compound; symmetry; case; expt.; theory; result
PdAgSn₈; C222; -; -; MACE-MPA-0 (machine-learned potential); lowest optical phonon frequency at Γ (imaginary shown as negative) 21.76 cm⁻¹
CoSn₂; I4/mcm; (001) biaxial strain, ε = -1.5%; unstrained CoSn2 (I4/mcm): volume 18.42 Å³/atom (diffraction); PET-OMat-S (machine-learned potential); volume per atom 18 Å³/atom